InIrZrMg (F-43m), under uniaxial strain of +1.5% in the [110] direction by r2SCAN meta-GGA (remark: without LO-TO splitting) -> highest-frequency Γ mode without LO–TO splitting 297 1/cm
AgNiNb (P6$_{3}$/mmc) by MACE-MPA-0 (machine-learned potential) (remark: without LO-TO splitting) -> highest-frequency Γ mode without LO–TO splitting 221 1/cm
AgPdZr (I4mm) by DFT (PBEsol) (remark: without LO-TO splitting) -> highest-frequency Γ mode without LO–TO splitting 201 1/cm
bismuth thiobromide (BiSBr) (P2$_{1}$/m), +0.8% isotropic strain within the (100) plane by rVV10 (remark: without LO-TO splitting) -> highest-frequency Γ mode without LO–TO splitting 246 1/cm [observed: unstrained BiSBr (Pnma): highest zone-centre phonon = 286.7 cm⁻¹ (Raman spectroscopy)]
C$_{2}$HgN$_{2}$S$_{2}$ (C2/m), at 2 GPa by HSE06+D3 (remark: without LO-TO splitting) -> highest-frequency Γ mode without LO–TO splitting 2234 1/cm [observed: C2HgN2S2 (C2/m) at ambient pressure: highest zone-centre phonon = 2112 cm⁻¹ (Raman spectroscopy)]
beta-Ga2Se3 (Cc), -0.8% biaxial strain in the (001) plane by r2SCAN meta-GGA (remark: without LO-TO splitting) -> highest-frequency Γ mode without LO–TO splitting 286 1/cm
Sr3AsBr3 (Pm-3m, No. 221), constrained to the Sr3SbBr3 lattice by SG4 (remark: without LO-TO splitting) -> highest-frequency Γ mode without LO–TO splitting 125 1/cm
MgSc2Te4 (R-3m) by r²SCAN+D3(BJ) (remark: without LO-TO splitting) -> highest-frequency Γ mode without LO–TO splitting 270 1/cm
Zn$_{2}$MgCdTe$_{4}$ (I-4) by DFT (PBEsol) (remark: without LO-TO splitting) -> highest-frequency Γ mode without LO–TO splitting 247 1/cm
Co$_{2}$LuGe$_{2}$ (I4/mmm), under uniaxial strain of +1.5% in the [001] direction by HISS (remark: without LO-TO splitting) -> highest-frequency Γ mode without LO–TO splitting 337 1/cm
rhombohedral Bi (R-3m), +3% uniaxial strain along [1-100], other dimensions held by BEEF-vdW (remark: without LO-TO splitting) -> highest-frequency Γ mode without LO–TO splitting 103 1/cm [observed: unstrained Bi (rhombohedral (A7), R-3m): highest zone-centre phonon = 98 cm⁻¹ (Raman)]
YLiSTe (P3m1) by r2SCAN meta-GGA (remark: without LO-TO splitting) -> highest-frequency Γ mode without LO–TO splitting 377 1/cm
AcKSe2 (R-3m), -3% biaxial strain in the (0001) plane, other dimensions held by DFT (PBEsol) (remark: without LO-TO splitting) -> highest-frequency Γ mode without LO–TO splitting 157 1/cm
CoLaPoO$_{6}$ (P312), +4.5% isotropic strain within the (0001) plane by DFT (PBEsol) (remark: without LO-TO splitting) -> highest-frequency Γ mode without LO–TO splitting 621 1/cm
NbVSi (P4/nmm) by DFT (PBEsol) (remark: without LO-TO splitting) -> highest-frequency Γ mode without LO–TO splitting 416 1/cm
Pt$_{3}$ZrB (Pm-3m) by r2SCAN meta-GGA (remark: without LO-TO splitting) -> highest-frequency Γ mode without LO–TO splitting 463 1/cm